DFT results

berlinite (AlPO4) (P3121) by r2SCAN → average volume per atom 12.9 Å^3/atom [measured: volume = 12.89 Å³/atom (diffraction)]
monoclinic Ca₂MnTaO₆ (P2₁/m) by r2SCAN+U → maximum local magnetic moment 3.39 Bohr magnetons, magnetic polarization J 0.00 T, energy advantage of parallel spin alignment over the best alternative arrangement -3 meV per magnetic atom
BeHfN2 (P3m1) by PBE → net magnetization 0.00 μ_B/atom
AgIn5Se8 (P-42m) by PBE → net magnetization 0.00 μ_B/atom
orthorhombic Pt₃Al₂ (Pnma) by PBE → D_calc 14.27 g/cm³, energy relative to competing phases 5 meV/atom, crystal binding energy relative to isolated atoms 5.62 eV/atom, DOS at E_F 0.21 per eV per atom
cubic MgCdSn (F-43m) by r2SCAN → net magnetization 0.00 μ_B/atom
monoclinic YAc₂O₃I₃ (P2₁/m), treated as non-magnetic by r2SCAN+rVV10 → calculated E_g^dir 4.10 eV
fluorite-type cobalt fluoride by DFT (HSE06) → HSE06 band gap before the G0W0 quasiparticle correction 5.63 eV
Li4Pd2PbGe (I-42d) by r2SCAN → calculated E_g 0.00 eV
tetragonal TlBa₂TaO₆ (I4/m) by r2SCANh → calculated E_g^dir 3.88 eV, D_calc 8.47 g/cm³, energy relative to competing phases -44 meV/atom
monoclinic Ag₅Fe₃Al₂S₁₀ (Pm), element: Ag, temperature: 600, vacancies: 2 by PET-OMat, by classical dynamics (remark: an upper limit) → base-10 logarithm of the silver tracer diffusivity D* (or its upper bound) at 600 K and 2% vacancies on the Ag sublattice, by MD using a universal MLIP -7.42 cm²/s, log σ_ion (or upper bound) for Ag from uMLIP MD at T = 600 K and 2% Ag-site vacancy concentration -2.79 S/cm
monoclinic NaLaFeNbO₆ (P2₁) by r2SCAN+U → net magnetization 0.00 μ_B/atom
monoclinic TlLu₅Se₈ (C2/m) by r2SCAN+rVV10 → net magnetization 0.00 μ_B/atom
orthorhombic CdMn₂O₃ (Imm2) by r2SCAN+U → E_form -1.71 eV/atom
tetragonal Tl₆SCl₄ (P4/mnc) by r2SCAN → clamped-ion permittivity ε_∞ computed with the r2SCAN functional 6.20
trigonal MgCd₂S₃ (P-3m1) by r2SCAN+rVV10 → energy relative to competing phases 40 meV/atom
tetragonal HoAu₄ (I4/m) by vdW-DF3-opt2 (remark: 4f moments left out) → net magnetization 0.00 μ_B/atom
La4Cu2O4Se3 (Amm2) by HSE06 → calculated E_g^dir 2.63 eV
RbRaZn2Sb4 (P4mm) by r2SCAN+rVV10 → net magnetization 0.00 μ_B/atom
tetragonal CaCoN (P4/nmm) by r2SCAN → maximum local magnetic moment 2.18 Bohr magnetons, magnetic polarization J 0.00 T, absolute DOS spin polarization at E_F 0.0 %, energy advantage of parallel spin alignment over the best alternative arrangement -7 meV per magnetic atom
orthorhombic Hf₂Ti₃Ni₂Os₃ (Immm) by a learned potential, which relaxed it where DFT didn't → MLIP-relaxed volume 15.20 Å^3/atom, MLIP formation energy of the MLIP-relaxed structure -0.583 eV/atom, energy above the convex hull after relaxation with a machine-learned potential alone 35 meV/atom
trigonal MgBe₂As₂ (P-3m1) by r2SCAN → D_calc 4.02 g/cm³, energy relative to competing phases -64 meV/atom, crystal binding energy relative to isolated atoms 3.45 eV/atom
rhombohedral germanium telluride by r2SCAN → net magnetization 0.00 μ_B/atom
hexagonal RbBaBi (P-62m) by r2SCAN+rVV10 → incompressibility 19 GPa
PtGeS (Pca21) by r2SCAN+rVV10 → D_calc 9.79 g/cm³, energy relative to competing phases -232 meV/atom, crystal binding energy relative to isolated atoms 5.11 eV/atom
monoclinic BaAs₂ (Pc) by r2SCAN → E_form -0.98 eV/atom
trigonal Na₂BaCoV₂O₈ (P-3) by r2SCAN+U → average volume per atom 13.3 Å^3/atom [measured: Na2BaCoV2O8 (P-3m1): volume = 13.47 Å³/atom (293 K, diffraction)]
tetragonal CaCrSiS₄ (I-4) by r2SCAN+rVV10 → average volume per atom 21.0 Å^3/atom
tetragonal RaCd₂As₂ (I4/mmm) by r2SCAN+rVV10 → E_form -0.72 eV/atom
trirutile-type nickel antimonate by r2SCAN → E_form -1.52 eV/atom
NaGa2H7 (P21) by HSE06 → calculated E_g^dir 6.23 eV
triclinic GaGeI₃Br₂ (P-1), treated as non-magnetic by r2SCAN+D4 → D_calc 4.32 g/cm³